* C5 Si3 W2 in #156: OFR2 volume 11.4 Å³/atom
* strontium indium oxide SrIn2O4 in #62, under biaxial strain of -2% in the (010) plane: r²SCAN energy relative to the unstrained cell 8.865 meV/atom, mean in-plane stress, positive in tension -5.475 GPa
* lanthanum oxide LaO2 in #38: PET-OMat-S (machine-learned potential) volume 15.7 Å³/atom
* Hf1 S1 Se3 W1 in #156: rev-vdW-DF2 formation energy -0.91 eV/atom
* lanthanum yttrium vanadium oxide LaYV2O8 in #119, under 12 GPa: GGA-PBEsol calculated smallest direct gap 3.065 eV
* platinum antimonide PtSb2 in #225: rev-vdW-DF2 formation energy -0.14 eV/atom [measured: PtSb2 (Pa-3): formation enthalpy -161 kJ/mol (at 298 K, by direct synthesis calorimetry)]
* ordered GaP0.75Sb0.25 in #215: vdW-DF3-opt2 calculated smallest direct gap 0.302 eV
* L12 Pt3In: LDA (remark: without LO-TO splitting) highest zone-center phonon 195 cm-1
* Cs2PbMnBr6 in P-3m1: r2SCANh magnetic moment 0.50 μB/atom
* ordered MgSe0.25Te0.75 in #121: DD-RSH-CAM+SOC calculated smallest direct gap 3.430 eV
* hafnium titanium oxide Hf2TiO6 in #164: rVV10 (remark: without LO-TO splitting) highest zone-center phonon 561 cm-1
* barium palladium oxide BaPdO3 in #194: GGA-PBEsol lowest optical phonon at the zone centre (negative if imaginary) -60.33 cm⁻¹